DFT results

r2SCAN predicts that the (100) surface of GaAl4Sb5 (Imm2) (6.5 Å film) has an electron affinity of 4.79 eV.

PBE gives the BaAl<sub>2</sub>P<sub>2</sub>(11-20) surface (P6<sub>3</sub>/mmc, #194) (7.9 Å slab) a computed band gap of 0.51 eV.

SevenNet-0 (machine-learned potential) gives cesium tin iodide (R-3m, #166) a volume of 49.5 Å³/atom. Experiment gives CsSnI3 (Pnma) a volume of 43.59 Å³/atom (300 K, diffraction).

HSE06@PBE gives the (11-20) surface of wurtzite AlP (P63mc) (3.9 Å film) a computed band gap of 3.03 eV. When bulk AlP (F-43m) is measured, the band gap is 2.45 eV (300 K, indirect absorption edge).

HSE03 gives OsRuP<sub>4</sub> (P2<sub>1</sub>/c, #14) (remark: doubtful: it includes the strain energy of another functional's geometry) an energy of mixing from RuP2 and OsP2 in the Pnnm structure of -1.913 meV/atom.

PBEsol gives a neutral interstitial O atom (O<sub>i</sub>) in HfZr<sub>2</sub>S<sub>6</sub> (P-3m1, #164) (supercell of 36 atoms) a computed widest gap near the Fermi level of 0.575 eV and a computed gap between filled and empty levels of 0.575 eV.

PBEsol predicts that a neutral Cu vacancy defect (v<sub>Cu</sub>) (site 1 of 2) in PdCu<sub>3</sub> (P4/mmm, #123) ((001)-oriented, in-plane biaxial strain of -2%, supercell size 32 atoms) has a mean outward shift of the defect site's first shell of neighbours of -0.020 Å and a largest shift of a host atom of 0.054 Å.

HSE06+D3(BJ) gives the wurtzite boron phosphide(10-10) surface (5.5 Å slab) a computed smallest direct gap of 2.538 eV. In experiments on BP (F-43m), the smallest direct gap is 4.25 eV (film, photo- and electroreflectance).

PBE gives a neutral C vacancy defect (v<sub>C</sub>) (4-fold site) in Ga<sub>4</sub>C (R-3m, #166) (supercell of 30 atoms) a largest shift of a host atom of 1.364 Å.

HSE06@PBE predicts that the (110) surface of 3C-SiC (F-43m) (10.8 Å film, hydrogen-capped) has an electron affinity of 2.90 eV.

PBEsol predicts that the beta′-AgCd(110) surface (14.1 Å slab) (remark: doubtful) has a density of states within about 0.2 eV of the Fermi level of 0.297 states/eV per atom.

PBEsol predicts that Co substituting for Os in SrCaOsH6 (F-43m) (1 in 4) has a substitution energy of 0.90 eV.

PET-OMat-S (machine-learned potential) gives a neutral interstitial H atom (H<sub>i</sub>) in palladium (27-atom cell, μ<sub>i</sub> = μ<sub>i</sub>(pure element)) a formation energy of -0.14 eV.

PBE+D3(BJ) gives NbWS<sub>4</sub> (Cm, #8) a lattice constant a of 11.92 Å, a lattice constant b of 3.231 Å, a lattice constant c of 5.612 Å, a density of 6.303 g/cm³, a mean distance to the nearest neighbour of 2.417 Å and a β of the conventional cell of 99.05 °.

PBE gives the (100) surface of YTaO4 (I-4m2) (8.0 Å film) an ionization potential of 6.57 eV.

LDA gives a nanosheet of CdI2-type titanium ditelluride (5-layer stack) a density of states within about 0.2 eV of the Fermi level of 0.519 states/eV per atom.